Calculated properties

## Cl6CsInPb [P312, #149], -0.75% (0001) biaxial strain
WC results
calculated smallest direct gap: 3.577 eV

## OSr [Pm-3m, #221]
PBEsol+D3 results
calculated smallest direct gap: 2.665 eV
measured: OSr (phase not stated): smallest direct gap 5.79 eV (2 K, at X)

## RbPbGeO3F [P-6m2]
r²SCAN0 results
calculated smallest direct gap: 5.503 eV

## AlC4Cs2GaO12 [P-1, #2], +1% strain applied along the [100] axis
mBJ results
calculated smallest direct gap: 6.370 eV

## Pt3S8Sn [C2/m, #12], +2.4% (100) biaxial strain
PBE0 results
calculated smallest direct gap: 2.272 eV

## C38H52N2S2 [P-1, #2]
HSE06+D3 results
calculated smallest direct gap: 2.571 eV

## C10H4N4S4 [P21/c, #14], at p = 2 GPa
r²SCAN+D3(BJ) results
calculated smallest direct gap: 1.521 eV
measured: C10H4N4S4 (P21/c) at ambient pressure: optical gap 2.61 eV (powder, diffuse reflectance)

## C4H7BrINS2 [Cc], -4.5% uniaxial strain along [100]
HSE06+D3 results
calculated smallest direct gap: 3.661 eV

## scheelite-type LuO4V [I41/a, #88], -2.4% (110) biaxial strain
r2SCAN results
calculated smallest direct gap: 2.766 eV
measured: unstrained LuO4V (I41/amd): band gap 3.79 eV (normal-incidence reflectance maximum)

## C34H24Se2 [C2/c]
rVV10 results
calculated smallest direct gap: 0.708 eV

## Ba3Mg2Cu2As4 [P-3m1], +2% uniaxial strain along [11-20], other dimensions held
r2SCAN results
calculated smallest direct gap: 0.794 eV

## Al4AsGa2P5 [Cm, #8]
PBEsol results
calculated smallest direct gap: 1.537 eV

## CTe2 [Pbcn, #60], at p = 0.5 GPa
rVV10 results
calculated smallest direct gap: 0.572 eV

## Cs2PtF6 [P-3m1], +2.25% shear strain between [1-100] and [11-20]
optB88-vdW results
calculated smallest direct gap: 2.549 eV

## GaAl4P4As [I-4]
DD-r²SCANH results
calculated smallest direct gap: 2.910 eV

## Al4InN2P3 [R3m, #160], -1% (0001) biaxial strain
GW (G₀W₀@r²SCAN) results
calculated smallest direct gap: 0.867 eV

## ISbSe [Pnma, #62], +2.25% (001) biaxial strain
r²SCAN+D3(BJ) results
calculated smallest direct gap: 1.680 eV

## C12H18P2O5 [P1, #1], at p = 1.5 GPa
HSE06+D3(BJ) results
calculated smallest direct gap: 2.712 eV

## C4H20Cl6Ir2O6 [P-1, #2], +1.5% strain applied along the [100] axis
HSE06+D3 results
calculated smallest direct gap: 3.789 eV
energy relative to the unstrained cell: 0.134 meV/atom
uniaxial stress, positive in tension: 0.289 GPa

## Hg3S5Se2Zn4 [R3m, #160]
HSE06 results
calculated smallest direct gap: 0.705 eV

## CdMgS2 [I-42d]
HSE06 results
calculated smallest direct gap: 3.242 eV

## As2S3 [P21/m, #11], at the lattice parameters of Sb2S3
HSE06+D3(BJ) results
calculated smallest direct gap: 1.133 eV
hole mass (harmonic mean over directions): 0.414 m_e
median energy of the optical transitions: 2.515 eV
measured: unstrained As2S3 (phase not stated): smallest direct gap 2.8 eV (single crystal, absorption)

## CrMg3O6 [R3, #146], at the lattice parameters of Mg3MoO6
PBEsol results
calculated smallest direct gap: 0.957 eV

## C6H2F4O2 [P21/c], at 0.5 GPa
r²SCAN+D3(BJ) results
calculated smallest direct gap: 3.347 eV